DFT results

Q: What does evGW0@r²SCAN give for CGe₂Si₅ (space group I4̄2m) (+2.25% shear, axes [110] and [001])?
A: The calculated smallest direct gap is 0.874 eV.

Task: estimate the HISS+SOC result for ordered PbZnS₀.₅Se₁.₅ (space group R3m) (in the unit cell of Hg₂Zn₂SSe₃).
Answer: calculated smallest direct gap 1.182 eV

Task: estimate the DFT-PBEsol result for Ra₂LaSbO₆ (space group R3̄) (+0.75% strain applied along the [112̄0] axis).
Answer: calculated smallest direct gap 3.843 eV

Task: estimate the DFT-r2SCAN result for ScTaO₄ (space group I4̄m2).
Answer: calculated smallest direct gap 3.501 eV

Q: What does GLLB-SC give for SrCa₂NP (space group P4/mmm)?
A: The calculated smallest direct gap is 1.946 eV.

Task: estimate the DFT-HSE06 result for GaAl₂BP₄ (space group P3m1).
Answer: calculated smallest direct gap 1.574 eV

Q: What does DFT-HSE06 give for MgTlO₆I (space group P312)?
A: The calculated smallest direct gap is 2.408 eV.

Task: estimate the DD-r²SCANH+SOC result for LaGe₂TaO₈ (space group I4̄m2).
Answer: calculated smallest direct gap 5.772 eV

Q: What does RS-DDH give for ZnO2 (space group Pa-3) (+2% biaxial strain in the (001) plane)?
A: The calculated smallest direct gap is 5.428 eV.

Task: estimate the DFT-r2SCAN result for ordered Cs₀.₅K₀.₅MgSb₀.₂₅As₀.₇₅ (space group I4mm) ((001) biaxial strain, ε = +0.75%).
Answer: calculated smallest direct gap 1.526 eV

Task: estimate the rSCAN result for hexagonal diamond Si (space group P6₃/mmc) (-1% strain applied along the [0001] axis).
Answer: calculated smallest direct gap 1.104 eV
Experimentally, unstrained Si (phase not stated) has a smallest direct gap of 3.4 eV (4.2 K, at the Γ point).

Task: estimate the DFT-PBEsol result for B1 SrS (+1.6% strain applied along the [111] axis).
Answer: calculated smallest direct gap 2.749 eV
Experimentally, unstrained SrS (NaCl structure, Fm-3m) has a smallest direct gap of 4.83 eV (2 K, at X).

Task: estimate the DFT-HSE06 result for Sr2AlNbO6 (space group I4/m) (remark: doubtful).
Answer: calculated smallest direct gap 4.607 eV

Task: estimate the r²SCAN0 result for antiperovskite Ca₃SnO (space group Pm3̄m).
Answer: calculated smallest direct gap 1.231 eV

Q: What does DFT-HSE06 give for MgZnCuInS₄ (space group I4̄) (+4.5% shear, axes [001] and [110])?
A: The calculated smallest direct gap is 2.176 eV.

Task: estimate the DFT-HSE06 result for LiBa₄AuC₂O₁₀ (space group I4̄2m).
Answer: calculated smallest direct gap 4.049 eV, hole mass (harmonic mean over directions) 5.213 m_e, shear modulus (Hill average) 32.22 GPa, Young's modulus (Hill average) 83.78 GPa, elastic constant C11 139.4 GPa and elastic constant C12 41.07 GPa

Task: estimate the DFT-r2SCAN result for MgSnN₂ (space group I4̄2d).
Answer: calculated smallest direct gap 1.510 eV
Experiment gives MgSnN2 (alloy, Fm-3m) a band gap of 2.3 eV.

Q: What does HISS give for ordered In₀.₂₅Ga₀.₇₅P₀.₅Sb₀.₅ (space group P3m1) (remark: doubtful)?
A: The calculated smallest direct gap is 0.320 eV.

Task: estimate the DFT-r2SCAN result for LiSiNO (space group Pmmn).
Answer: calculated smallest direct gap 4.865 eV

Q: What does RS-DDH give for KSrP (space group F-43m)?
A: The calculated smallest direct gap is 2.535 eV.

Task: estimate the HSE12s result for SrHgF₄ (space group P4/mmm) (in the unit cell of CaHgF₄).
Answer: calculated smallest direct gap 5.029 eV and median energy of the optical transitions 15.46 eV

Task: estimate the evGW@r²SCAN result for SiC (space group P42/mnm) (-2% uniaxial strain along [100]).
Answer: calculated smallest direct gap 3.941 eV
In experiments on unstrained SiC (3C, F-43m), the smallest direct gap is 6.0 eV (298 K).

Task: estimate the M06-HF result for α-Bi₂SeO₅ ((001) biaxial strain, ε = +3%).
Answer: calculated smallest direct gap 10.46 eV

Task: estimate the DFT-HSE06 result for ordered Ga₀.₂Al₀.₈P (space group I4̄) ((110) biaxial strain, ε = -0.5%).
Answer: calculated smallest direct gap 2.754 eV

Task: estimate the M05 result for GeSi₂ (space group I4̄m2).
Answer: calculated smallest direct gap 2.048 eV

Task: estimate the GW (G0W0 from r²SCAN) result for Sc₂Hf₂O₇ (space group C2/m).
Answer: calculated smallest direct gap 6.325 eV

Q: What does optB88-vdW give for Ba₂NF (space group R3̄m)?
A: The calculated smallest direct gap is 0.967 eV.

Q: What does r²SCAN0 give for Ga₂AlP₃ (space group P3m1) (+2% equibiaxial strain in (0001), other strain components zero)?
A: The calculated smallest direct gap is 3.321 eV.

Q: What does DD-PBE0 give for Sr₂SeF₂ (space group I4/mmm)?
A: The calculated smallest direct gap is 5.079 eV.

Task: estimate the DFT (LDA) result for Zr2SnPtS8 (space group P3m1) (on the lattice of Ti2SnPtS8).
Answer: calculated smallest direct gap 1.078 eV

Task: estimate the r²SCANh result for CsRbCaBr₄ (space group I4mm).
Answer: calculated smallest direct gap 5.655 eV

Q: What does evGW@r²SCAN give for Ca₂NH (space group R3̄m)?
A: The calculated smallest direct gap is 3.740 eV.